Simulation summary

rev-vdW-DF2 gives WPtHg in P4/nmm (on the lattice of WPtAg) a calculated band gap of 0.00 eV.
DFT (PBEsol) predicts that SrMg5As4 in P-3m1 has a calculated band gap of 0.95 eV.
hybrid DFT (HSE06) gives Ti2Pt2S7Te in Cm a calculated band gap of 0.56 eV.
N12-SX predicts that cubic barium aluminum niobate in Fm-3m has a calculated band gap of 4.76 eV.
RS-DDH gives monoclinic ordered RbAu3Se1.5S0.5 in Cm a calculated band gap of 2.04 eV.
M05-2X gives orthorhombic AlHI in Immm a calculated band gap of 3.07 eV.
hybrid DFT (HSE06) gives trigonal Hf4In2CO in P-3m1 (on the lattice of Ti4In2CO) a calculated band gap of 0.00 eV.
AM05 gives monoclinic InGa2BSb3P in Cm (+1% biaxial strain in the (010) plane) a calculated band gap of 0.00 eV.
HSE12 predicts that D03 Mg3Nd has a calculated band gap of 0.00 eV.
DFT (PBEsol) gives LaAg2GeSi in I4mm (+2.4% biaxial strain in the (001) plane, other dimensions held) a calculated band gap of 0.00 eV.
rev-vdW-DF2 predicts that monoclinic barium metaniobate in C2/m (-2.4% uniaxial strain along [001]) has a calculated band gap of 3.42 eV. Experiment gives unstrained BaNb2O6 (C2221) a band gap of 3.84 eV (powder, diffuse reflectance).
RS-DDH gives cubic Fr2PdH6 in Fm-3m (at 2 GPa) a calculated band gap of 5.52 eV.
WC predicts that B-type Sc2O3 in C2/m has a calculated band gap of 3.51 eV. Experiment gives Sc2O3 (Ia-3) a band gap of 6.0 eV (approximate).
optB88-vdW gives trigonal TiSn3S3Se5 in P3m1 (+1.6% uniaxial strain along [1-100]) (remark: doubtful: the cells may differ in a second way, such as a distortion that only some of them made, so their differences needn't come from the stated change) a calculated band gap of 0.31 eV.
DFT-LDA predicts that tetragonal BaSrCuO2Se in I4/mmm has a calculated band gap of 0.00 eV.
hybrid DFT (HSE06) gives rock-salt NaF in Fm-3m (+3% biaxial strain in the (111) plane) a calculated band gap of 8.33 eV. Experimentally, unstrained NaF (Fm-3m) has an optical gap of 10.71 eV.